Calculated properties

- AlPTe4 in I222: r2SCAN (remark: doubtful: it includes the strain energy of another functional's geometry) heat of formation -0.09 eV per atom
- trigonal cesium antimony bromide, +2% uniaxial strain parallel to [11̄00]: PBE (remark: doubtful) d_min(Cs–first shell) 4.007 Å
- ordered Sr₀.₅Ca₀.₅O in R3̄m: LDA Voigt–Reuss–Hill shear modulus 76.08 GPa, E_VRH 187.9 GPa, c11 212.8 GPa, c12 66.57 GPa, c13 72.45 GPa
- GaTa in Cmmm, +3% uniaxial strain along [010]: MACE-MPA-0 (machine-learned potential) strain energy 2.660 meV per atom, stress along the uniaxial loading direction (positive for tension) 1.951 GPa
- SnAl₂PbO₆ in R32, at 7.5 GPa: PBEsol volume 10.2 Å³ per atom
- fluorite MgF2 in Fm-3m: revPBE (remark: without LO-TO splitting) highest optical phonon frequency at Γ 372 cm-1; vs experimental value: MgF2 (P42/mnm): highest zone-centre phonon 515 cm⁻¹ (polarized Raman scattering at room temperature)
- SnPtS2Se2 in P3m1: rVV10 K0 44 GPa
- CrAgSi₂O₆ in C2/c: PBE+U magnetization M 0.30 μB/atom
- PtPdTe₂ in Pmmm: PBEsol cell length a 3.964 Å, b-axis length 3.972 Å, ρ_calc 8.670 g/cm^3, average nearest-neighbour interatomic distance 2.606 Å, d_min(Pd–first shell) 2.613 Å, longest center-to-vertex distance in the Pd coordination polyhedron 2.613 Å
- Ti₂HfBa₃O₉ in P4/mmm, at 15 GPa: r2SCAN ρ_calc 7.392 g/cm^3, average nearest-neighbour interatomic distance 2.119 Å, average of the 6 shortest interatomic distances from the Hf site 2.012 Å
- A15 GaMo₃: PBEsol density of states within about 0.2 eV of the Fermi energy 0.446 states/eV per atom
- AlFeBi₂O₆ in P4/mmm: PBE volume 11.1 Å³ per atom
- NbTiN₂ in P6̄m2: PET-OMAD-S (machine-learned potential) heat of formation -1.52 eV per atom
- NiCo₂Fe₃ in P4/mmm, +1% uniaxial strain parallel to [001]: LDA magnetization M 1.96 μB/atom
- cubic perovskite sodium tantalate: LDA (remark: doubtful) mh* (harmonic average over directions) 1.587 m0
- MoNbV₂O₈ in Cmmm: PBE (remark: doubtful) unit-cell parameter c 5.819 Å